Simulation summary

rSCAN run on Sc2O3 [R-3c], at 15 GPa finished: computed E_g (direct) = 5.102 eV; vs experiment: Sc2O3 (Ia-3) at ambient pressure: band gap 6.0 eV (approximate)
PBEsol run on intermetallic NiCu₂Zn [P4/mmm, tetragonal] finished: lattice parameter a = 3.542 Å, c = 3.646 Å, D_calc = 9.116 g cm⁻³, nearest-neighbor distance averaged over all atoms = 2.505 Å, shortest bond length from Zn to its first coordination sphere = 2.505 Å, maximum first-shell bond length around zinc = 2.542 Å; vs experiment: a = 3.635, c = 3.635 Å (diffraction)
PBE run on KNO3 [R3m], +3% uniaxial strain along [1-100] finished: lowest q = 0 optical phonon frequency ν_opt (minus sign if imaginary) = 63.03 cm⁻¹, average high-frequency dielectric constant = 2.126, orientationally averaged refractive index in the long-wavelength limit = 1.458; vs experiment: unstrained KNO3 (Pnma): refractive index 1.335 (at 589 nm, lower of two listed indices)
WC run on SnSi₄CGe₄ [R3m, rhombohedral] finished: density of states within about 0.2 eV of the Fermi energy = 0.087 states/eV per atom
PBE run on RhCoAs [Pnma], +3.6% uniaxial strain along [010], other dimensions held finished: nearest-neighbor distance averaged over all atoms = 2.362 Å, shortest bond length from As to its first coordination sphere = 2.311 Å, maximum first-shell bond length around arsenic = 2.722 Å
PBE run on CsCaBr₃ (cesium calcium bromide) [P6₃/mmc, hexagonal] finished: volume = 40.0 Å3/atom
GW (G0W0@PBEsol) run on wurtzite AlN [P63mc], +1.5% biaxial strain in the (0001) plane finished: computed band gap E_g = 5.47 eV; vs experiment: unstrained AlN (wurtzite, P63mc): band gap 6.1 eV (0 K)
optB88-vdW run on ScYAlN₃ (scandium yttrium aluminum nitride) [P3m1, trigonal] finished: volume = 11.6 Å3/atom
PBE run on TaTiMo2 [P2/m], on the lattice of TaWMo2 finished: nearest-neighbor distance averaged over all atoms = 2.754 Å, mean distance between the titanium site and the 8 closest atoms = 2.771 Å
LDA (VWN) run on HfZrS2Se2 [P-3m1], +1% biaxial strain in the (0001) plane (remark: doubtful: the gap is so narrow that the bands may be crossed or inverted) finished: computed E_g (direct) = 0.870 eV
HSE06@PBE run on WMoO₆ (tungsten molybdenum oxide) [P2₁/m, monoclinic] finished: computed E_g (direct) = 3.530 eV
MEAM (force field) run on Nb, (001)-plane biaxial strain: +2%, cell clamped out of plane finished: strain energy E_s = 16.38 meV/atom, mean in-plane stress (negative in compression) = 6.978 GPa
PET-OMAD-S (machine-learned potential) run on CuPt-type InGaAs₂ finished: ΔE_f = -0.23 eV per atom
PBEsol run on W₂Mo₂GeSi₇ [P4mm, tetragonal], (001)-plane biaxial strain: +2.4%, cell clamped out of plane finished: computed band gap E_g = 0.00 eV
vdW-DF-cx run on Sn₃Se₅Te, atomically thin sheet, cell parameters taken from Mo₃Se₅Te finished: density of states within about 0.2 eV of the Fermi energy = 0.480 states/eV per atom
PBEsol run on Hf₂Zr₂C₃P [R3̄m, rhombohedral] finished: D_calc = 9.159 g cm⁻³, nearest-neighbor distance averaged over all atoms = 2.332 Å, lattice parameter a = 3.355 Å, c = 33.84 Å, mean distance between the phosphorus site and the 6 closest atoms = 2.607 Å
r2SCAN+D3(BJ) run on paraelectric SbSI [Pnma] (remark: doubtful: the result may have an error that comes from the set-up or the analysis) finished: effective mass of electrons = 0.37 m0
AM05 run on CrSb (chromium antimonide) [P6₃/mmc, hexagonal], starting from the wurtzite structure (remark: doubtful: it includes the strain energy of another functional's geometry) finished: relative energy vs. the P63/mmc polymorph = 393.4 meV/atom
PBE+rVV10L run on Cd₃S₂Se [P2/m, monoclinic], -2.4% (001) biaxial strain finished: density of states within about 0.4 eV of the Fermi energy = 0.096 states/eV per atom
WC run on SnGeSTe [Cm, monoclinic] finished: computed band gap E_g = 0.42 eV
RPBE run on MnZnS2 [Cm], +0.5% biaxial strain in the (001) plane finished: magnetic moment = 0.00 μB/atom
PET-OMAD-S (machine-learned potential) run on HfTi₂NbSi₈ (hafnium titanium niobium silicide) [Pm, monoclinic] (remark: without LO-TO splitting) finished: highest Γ-point phonon frequency = 447 cm⁻¹
HSE06@PBE run on BaSr₃Al₂Nb₂O₁₂ [I4mm, tetragonal] finished: computed band gap E_g = 2.51 eV
LDA run on SrTi₂GeO₆ [P4/mmm, tetragonal] (remark: doubtful) finished: effective mass of electrons = 0.56 m0
PBE run on marcasite-type RuAs2 [Pnnm] finished: incompressibility = 148 GPa
r2SCAN run on GaCl3, sheet, on the lattice of ScCl3 finished: computed E_g (direct) = 4.251 eV
revTPSS run on rocksalt InSb finished: density of states within about 0.4 eV of the Fermi energy = 0.579 states/eV per atom, E − E_WZ = 50.04 meV/atom
PBE+U run on Li₂FeC₂O₆ [P2₁/c, monoclinic] finished: lattice parameter a = 5.239 Å, cell length b = 7.528 Å, c = 8.040 Å, conventional unit cell angle β = 112.0 degrees
PBE run on cubic K₂SiF₆, uniaxially strained by +1.6% along [001] finished: static dielectric constant ε_0 = 6.2
PBE run on PdTeSe [P2₁/c, monoclinic] finished: density of states within about 0.4 eV of the Fermi energy = 0.561 states/eV per atom
PBEsol run on Ta₂MoVC₄ (tantalum molybdenum vanadium carbide) [R3̄m, rhombohedral], +1.5% (0001) biaxial strain finished: perpendicular strain ε_⊥ along the (0001) normal = -1.066 %
PBEsol run on Fe₆Ga₂C (iron gallium carbide) [P4/mmm, tetragonal], -1.2% (100) biaxial strain finished: c = 6.912 Å, D_calc = 8.297 g cm⁻³, nearest-neighbor distance averaged over all atoms = 2.149 Å, shortest bond length from Ga to its first coordination sphere = 2.528 Å, maximum first-shell bond length around gallium = 2.659 Å, perpendicular strain ε_⊥ along the (100) normal = 0.913 %